According to PET-MAD-S 1.6 (machine-learned potential), SnGe2SiO8 [Cmm2, orthorhombic] (remark: without LO-TO splitting) has a maximum zone-center phonon frequency (no LO-TO splitting) of 863 1/cm.

At the DFT-PBEsol level, Ti2Si3C5 [P3m1, trigonal] (uniaxial ε_[0001] = +1%, ε_⊥ = 0) (remark: without LO-TO splitting) shows a maximum zone-center phonon frequency (no LO-TO splitting) of 836 1/cm.

According to RPBE, HfNiSi [F-43m, cubic] (+2.25% strain applied along the [001] axis) (remark: without LO-TO splitting) has a maximum zone-center phonon frequency (no LO-TO splitting) of 296 1/cm.

According to DFT-PBEsol, anatase (TiO2) ((001) in-plane biaxial strain of -2%) (remark: without LO-TO splitting) has a maximum zone-center phonon frequency (no LO-TO splitting) of 668 1/cm. In experiments on unstrained TiO2 (anatase, I41/amd), the highest zone-centre phonon is 639 cm⁻¹ (powder, Raman).

According to PET-OMat-S (machine-learned potential), Zr2MoRu3Si3 [Amm2] (remark: without LO-TO splitting) has a maximum zone-center phonon frequency (no LO-TO splitting) of 413 1/cm.

According to optB88-vdW, a 2D form of GeSb2SeTe3 (biaxially strained in plane by +1%) (remark: without LO-TO splitting) has a maximum zone-center phonon frequency (no LO-TO splitting) of 170 1/cm.

At the DFT-PBEsol level, KBe2BO3F2 [R32, rhombohedral] (at 20 GPa) (remark: without LO-TO splitting) shows a maximum zone-center phonon frequency (no LO-TO splitting) of 1323 1/cm.

According to MACE-MPA-0 (machine-learned potential), WMoRh6 [P-6m2] (remark: without LO-TO splitting) has a maximum zone-center phonon frequency (no LO-TO splitting) of 227 1/cm.

At the rigid-ion Morse (force field) level, Zr2GeO6 [P-3m1, trigonal] (remark: without LO-TO splitting) shows a maximum zone-center phonon frequency (no LO-TO splitting) of 756 1/cm.

According to SevenNet-l3i5 (machine-learned potential), Ti3Co5 [Im-3m, cubic] (remark: without LO-TO splitting) has a maximum zone-center phonon frequency (no LO-TO splitting) of 228 1/cm.

At the DFT (LDA) level, SnO2 [I41/amd, tetragonal] (at the lattice parameters of TiO2) (remark: without LO-TO splitting) shows a maximum zone-center phonon frequency (no LO-TO splitting) of 1023 1/cm. When unstrained SnO2 (rutile, P42/mnm) is measured, the highest zone-centre phonon is 782 cm⁻¹ (single crystal, B2g).

According to optB88-vdW, a sheet of HfZrSe4 (+3% biaxial strain in its plane) (remark: without LO-TO splitting) has a maximum zone-center phonon frequency (no LO-TO splitting) of 230 1/cm.

According to DFT-PBE, cubic CaTiO3 [Pm-3m] (at 1.5 GPa) (remark: without LO-TO splitting) has a maximum zone-center phonon frequency (no LO-TO splitting) of 562 1/cm.

At the DFT-PBE level, CdZnSeTe [P3m1, trigonal] ((0001) in-plane biaxial strain of -0.5%) (remark: without LO-TO splitting) shows a maximum zone-center phonon frequency (no LO-TO splitting) of 196 1/cm.

At the WC level, a 2D form of C (biaxially strained in plane by +1.6%) (remark: without LO-TO splitting) shows a maximum zone-center phonon frequency (no LO-TO splitting) of 1495 1/cm.

According to DFT-PBEsol, a 2D form of SnZnSSe (remark: without LO-TO splitting) has a maximum zone-center phonon frequency (no LO-TO splitting) of 323 1/cm.

According to DFT-PBEsol, ScTaO4 [Cmmm, orthorhombic] (remark: without LO-TO splitting) has a maximum zone-center phonon frequency (no LO-TO splitting) of 813 1/cm.

At the DFT (LDA) level, Al3In [Pm-3m, cubic] (+1.5% biaxial (111) strain at constant perpendicular cell length) (remark: without LO-TO splitting) shows a maximum zone-center phonon frequency (no LO-TO splitting) of 236 1/cm.

At the DFT-PBE level, CsTlBrF2 [Imm2, orthorhombic] (remark: without LO-TO splitting) shows a maximum zone-center phonon frequency (no LO-TO splitting) of 334 1/cm.

According to PET-OMat-S (machine-learned potential), BiCrO3 [R32] (-3% uniaxial strain along [0001]) (remark: without LO-TO splitting) has a maximum zone-center phonon frequency (no LO-TO splitting) of 593 1/cm.

According to PET-OMat-S (machine-learned potential), HfSi [Cmmm, orthorhombic] (remark: doubtful: it relaxed to a cell whose proportions differ from the given one's by over 8%; without LO-TO splitting) has a maximum zone-center phonon frequency (no LO-TO splitting) of 328 1/cm.

At the PET-OMat-S (machine-learned potential) level, CuPt-ordered InGaSb2 [R3m] (-0.75% biaxial strain in the (0001) plane) (remark: without LO-TO splitting) shows a maximum zone-center phonon frequency (no LO-TO splitting) of 195 1/cm.

At the DFT-PBEsol level, CaZnO2 [P-4m2, tetragonal] (+1.5% biaxial (001) strain at constant perpendicular cell length) (remark: without LO-TO splitting) shows a maximum zone-center phonon frequency (no LO-TO splitting) of 443 1/cm.

At the DFT-PBEsol level, SnPb8Si [Cm, monoclinic] (remark: without LO-TO splitting) shows a maximum zone-center phonon frequency (no LO-TO splitting) of 263 1/cm.